{"formula": "tetragonal BaAl4", "sg": "#139", "case": "(100) facet, thickness t = 13.6 Å", "xc": "PBEsol", "theoretical band gap [eV]": 0.00}
{"formula": "tetragonal PbSn4Se5", "sg": "#139", "case": "(100) facet, thickness t = 8.5 Å", "xc": "PBEsol", "ionization energy [eV]": 4.52}
{"formula": "monoclinic ZnCdBi4O12", "sg": "#6", "xc": "PBE", "volume [Å³ per atom]": 14.5}
{"formula": "trigonal Mg3CdZn4Se8", "sg": "#156", "xc": "PBE", "electron effective mass [electron masses]": 0.12}
{"formula": "orthorhombic VWC", "sg": "#31", "case": "(100) facet, thickness t = 5.9 Å", "xc": "PBE", "work function [eV]": 4.21}
{"formula": "RuAl2", "sg": "I4/mmm", "case": "(110) surface, 17.8 Å film", "xc": "MACE-MPA-0 (machine-learned potential)", "surface energy [J/m²]": 1.42}
{"formula": "ferroelectric LiNbO3", "sg": "R3c", "xc": "PBE", "lattice constant a [Å]": 5.183, "lattice constant c [Å]": 14.00, "density [g/cm³]": 4.524, "mean distance to the nearest neighbour [Å]": 1.923, "shortest distance between two atoms [Å]": 1.884, "observed": "a = 5.149, c = 13.862 Å (ferroelectric rhombohedral, hexagonal setting, X-ray powder diffraction), density = 4.7 g/cm³ (single crystal, Li-deficient)"}
{"formula": "hexagonal WMoS2Se2", "sg": "#187", "case": "neutral antisite molybdenum on the tungsten sublattice, relative to the pure elements, supercell of 24 atoms", "xc": "PBE+D3(BJ)", "formation energy [eV]": -0.37}
{"formula": "tetragonal CdSiBi2", "sg": "#122", "case": "(110) facet, thickness t = 11.5 Å", "xc": "r2SCAN", "surface energy [J/m²]": 0.38}
{"formula": "InAlTe3", "sg": "R-3", "case": "(0001) surface, 6.5 Å film", "xc": "PET-MAD-S 1.6 (machine-learned potential)", "surface energy [J/m²]": 0.08}
{"formula": "orthorhombic SnSO4", "sg": "#62", "case": "atomically thin sheet, 1-layer-thick film", "xc": "rev-vdW-DF2", "cleavage energy [J/m²]": 0.64}
{"formula": "CaF2-type NiSi2", "case": "substitutional cobalt on the nickel site, dopant: Co, 12.5%", "xc": "PBEsol", "density of states within about 0.4 eV of the Fermi level [states/eV per atom]": 0.244}
{"formula": "cubic LiZn", "sg": "#221", "case": "(110) facet, thickness t = 10.7 Å", "xc": "PBEsol", "density of states within about 0.2 eV of the Fermi level [states/eV per atom]": 0.375}
{"formula": "WMoTeSe3", "case": "atomically thin sheet", "xc": "PBEsol", "electron affinity [eV]": 3.64}
{"formula": "rhombohedral Zr3Te2S", "sg": "#155", "case": "(10-10) facet, thickness t = 9.2 Å", "xc": "HSE03", "theoretical band gap [eV]": 0.00}
{"formula": "trigonal InGaAs2", "sg": "#156", "xc": "PET-MAD-S 1.6 (machine-learned potential)", "volume [Å³ per atom]": 25.7}
{"formula": "monoclinic InGaS3", "sg": "#12", "case": "(100) facet, thickness t = 8.0 Å", "xc": "HSE06", "electron affinity [eV]": 4.88}
{"formula": "orthorhombic HfSi2", "sg": "#70", "xc": "PBE", "lattice constant a [Å]": 5.066, "lattice constant b [Å]": 8.642, "lattice constant c [Å]": 8.924, "density [g/cm³]": 7.978, "mean distance to the nearest neighbour [Å]": 2.643, "shortest distance between two atoms [Å]": 2.619, "observed": "HfSi2 (orthorhombic, Cmcm): density = 8.03 g/cm³ (theoretical (X-ray) density)"}
{"formula": "monoclinic Bi2Sb2Se3Te3", "sg": "#8", "xc": "PBE+D3(BJ)", "theoretical band gap [eV]": 0.00}
{"formula": "monoclinic PdAu", "sg": "#10", "case": "(001) facet, thickness t = 4.6 Å", "xc": "PBE", "theoretical band gap [eV]": 0.00}
{"formula": "monoclinic In3GaP4", "sg": "#8", "case": "(010) facet, thickness t = 4.1 Å", "xc": "PBEsol", "ionization energy [eV]": 5.45}
{"formula": "Sr4As2O", "case": "(100) slab, about 7 Å thick, orientation given in the ordered crystal's axes, with lead in place of the outermost strontium", "xc": "PBE+D3", "theoretical band gap [eV]": 0.00}
{"formula": "Bi2S3", "sg": "R-3m", "case": "sheet, 1 layer", "xc": "PBE+D3(BJ)", "mean distance to the nearest neighbour [Å]": 2.777, "height between the outermost atoms [Å]": 6.645, "lattice constant a [Å]": 3.996}
{"formula": "monoclinic Ni3Sn3Bi", "sg": "#8", "case": "(010) facet, thickness t = 6.1 Å", "xc": "r2SCAN", "theoretical band gap [eV]": 0.00}
{"formula": "orthorhombic BiInSb2Te6", "sg": "#44", "case": "neutral tellurium vacancy (site 6 of 6), relative to the pure elements, supercell of 30 atoms", "xc": "SCAN", "remark": "doubtful: it includes the strain energy of another functional's geometry", "formation energy [eV]": -0.02}
{"formula": "orthorhombic Ga5P2As3", "sg": "#44", "case": "(100) facet, thickness t = 7.9 Å", "xc": "HSE06@PBE", "ionization energy [eV]": 5.49}
{"formula": "InGa3Se4", "sg": "Cm", "case": "sheet, 1 layer", "xc": "r²SCAN+D3(BJ)", "remark": "doubtful", "electron affinity [eV]": 3.77}
{"formula": "cubic Sn4Ge3C", "sg": "#215", "xc": "PBEsol", "density of states within about 0.4 eV of the Fermi level [states/eV per atom]": 0.164, "highest zone-centre vibration of the computed cell [cm⁻¹]": 450.1, "energy of mixing from SnGe and SnC in the F-43m structure [meV/atom]": 145.7}
{"formula": "monoclinic Hf2Zr3NbN6", "sg": "#10", "case": "substitutional oxygen on the nitrogen site (next to 1 Hf, 1 Nb and 4 Zr), 1 out of 12", "xc": "PBE", "density of states within about 0.4 eV of the Fermi level [states/eV per atom]": 0.321}
{"formula": "δ2-MoN", "case": "(10-10) facet, thickness t = 5.0 Å", "xc": "PET-MAD-S 1.6 (machine-learned potential)", "surface energy [J/m²]": 0.72}
{"formula": "ilmenite-type ZnSnO3", "sg": "R-3", "case": "(0001) surface, 19.1 Å film", "xc": "LDA", "ionization energy [eV]": 7.26}
{"formula": "beta-TaNO", "case": "(001) facet, thickness t = 5.1 Å", "xc": "HSEsol", "ionization energy [eV]": 7.70}